Computed values

Co2PCl [R3m], at 2 GPa
functional: rev-vdW-DF2
net magnetic moment μ: 0.36 μB per atom

C15 Laves phase TaV2
functional: PET-OMat-S (machine-learned potential)
volume: 15.1 Å^3/atom
experimental value: volume 15.29 Å³/atom (diffraction)

Fe3Co3Ga2 [R-3m]
functional: SevenNet-l3i5 (machine-learned potential)
remark: not the ground state
elastic modulus C11: 257.4 GPa
elastic modulus C12: 133.6 GPa
elastic modulus C13: 101.4 GPa
elastic modulus C33: 308.1 GPa
elastic modulus C44: 30.75 GPa

Ti2NbN3 [Cmmm]
functional: DFT-LDA
remark: doubtful: it includes the strain energy of another functional's geometry
total energy with respect to the I4/mmm-ordered phase: -4.808 meV atom⁻¹

KHgSb [P63mc]
functional: DFT (PBEsol)
remark: without LO-TO splitting
ω_max(Γ): 128 cm⁻¹

AlGa2As3 [I-4m2], on the lattice of AlGa2P3
functional: DFT (PBEsol)
⟨dNN⟩: 2.359 Å
mean distance d_avg of the 4 nearest atoms from the As site: 2.360 Å

ZnO, sheet
functional: r2SCAN meta-GGA
ionization potential (IP): 4.21 eV

Cu4Mn4PAs3 [Amm2], -2% biaxial strain in the (001) plane
functional: MACE-MPA-0 (machine-learned potential)
remark: not the ground state
elastic strain energy: 2.980 meV atom⁻¹
direction-averaged in-plane stress σip (positive for tension): -1.819 GPa

PbAlAsSe [P4/mmm]
functional: DFT (PBE)
density: 6.584 g/cm^3
⟨dNN⟩: 2.878 Å
unit cell dimension a: 4.124 Å
unit-cell parameter c: 5.756 Å
mean distance d_avg of the 6 nearest atoms from the Pb site: 2.903 Å

PtAuCu2Zn4 [Pmmm]
functional: SevenNet-l3i5 (machine-learned potential)
volume: 14.4 Å^3/atom

InPO4 [Cmmm]
functional: r2SCAN meta-GGA
formation energy from the elements: -1.73 eV/atom

CdZnTe2 [P3m1], -0.75% uniaxial strain along [11-20]
functional: DFT (PBEsol)
unit cell dimension a: 4.412 Å
unit-cell parameter c: 7.313 Å
density: 5.864 g/cm^3
⟨dNN⟩: 2.670 Å
shortest Te–neighbor distance in the first coordination shell: 2.627 Å
d_max from Te to its first coordination shell: 2.789 Å

Zr2CSn MAX phase, +0.75% biaxial strain in the (0001) plane
functional: r2SCAN meta-GGA
unit cell dimension a: 3.405 Å
unit-cell parameter c: 14.56 Å
density: 7.115 g/cm^3
⟨dNN⟩: 2.518 Å
shortest Zr–neighbor distance in the first coordination shell: 2.323 Å
d_max from Zr to its first coordination shell: 2.323 Å
experimental value: unstrained Zr2CSn (211 MAX phase, P63/mmc): density 7.16 g/cm³ (theoretical density from lattice parameters); unstrained Zr2CSn (P63/mmc): a = 3.358 Å (powder)

Li3Bi [P63/mmc], -1.6% uniaxial strain along [0001]
functional: DFT (PBE)
unit cell dimension a: 4.790 Å
unit-cell parameter c: 8.374 Å
density: 4.586 g/cm^3
⟨dNN⟩: 2.742 Å
shortest Li–neighbor distance in the first coordination shell: 2.718 Å
d_max from Li to its first coordination shell: 3.132 Å
experimental value: unstrained Li3Bi (cubic, Fm-3m): density 5.03 g/cm³ (X-ray)

ZnTe
functional: CHGNet 0.3.0 (machine-learned potential)
remark: without LO-TO splitting
ω_max(Γ): 156 cm⁻¹
experimental value: highest zone-centre phonon 176.8 cm⁻¹ (inelastic neutron scattering at room temperature)

CsSnCl2Br perovskite [P4/mmm], +3% biaxial strain in the (001) plane
functional: GW (G₀W₀@PBE)
calculated E_gap: 1.74 eV
experimental value: unstrained CsSnCl2Br (alloy, Pm-3m): band gap 2.42 eV (diffuse reflectance)

ZrAs [Fm-3m]
functional: SCAN
formation energy from the elements: -1.22 eV/atom

Sn5Ge7Si4 [P3m1], +1.5% shear strain between [1-100] and [11-20]
functional: DFT (PBEsol)
⟨dNN⟩: 2.494 Å
shortest Si–neighbor distance in the first coordination shell: 2.405 Å
d_max from Si to its first coordination shell: 2.611 Å

Co [Cmcm]
functional: MS2
remark: doubtful: it includes the strain energy of another functional's geometry
total energy with respect to the I4/mmm structure: 264.3 meV atom⁻¹

Al2B2N3Sb [Amm2]
functional: DFT (PBE)
unit cell dimension a: 2.917 Å
b-axis length: 7.771 Å
unit-cell parameter c: 10.34 Å
density: 3.393 g/cm^3
⟨dNN⟩: 1.671 Å

ilmenite-type LiNbO3 [R-3]
functional: WC
calculated smallest valence-to-conduction band gap at the same k-point: 3.848 eV
experimental value: LiNbO3 (R3c): smallest direct gap 4.12 eV (optical absorption)

TiSnTaS6 [P3m1], +2% biaxial strain in the (0001) plane
functional: r²SCAN+D3(BJ)
strain along the (0001) plane normal: -1.090 %

Ga2AlN3 [Imm2]
functional: PW91
hole conductivity effective mass (directional harmonic mean): 0.476 mₑ

stannite Cu2HgSiTe4 [I-42m], -3.6% biaxial strain in the (001) plane
functional: DFT-LDA
calculated smallest valence-to-conduction band gap at the same k-point: 0.245 eV